When AsI3 in R-3 (+1% uniaxial strain along [1-100]) is calculated with rev-vdW-DF2, the V/N is 37.0 Å^3/atom. Measurements on unstrained AsI3 (R-3) find a volume of 40.19 Å³/atom (diffraction).

When Ca4ZrCr3O12 in No. 65 is calculated with PBE+U, the V/N is 11.9 Å^3/atom.